DFT results

Formula; Space group; Case; Method; Remark; Volume per atom [Å³/atom]; experimental value
YFeO3; P63/mmc; +1.5% biaxial strain in the (0001) plane; DFT-PBEsol; not the ground state; 12.3; unstrained YFeO3 (Pnma): volume = 11.19 Å³/atom (diffraction)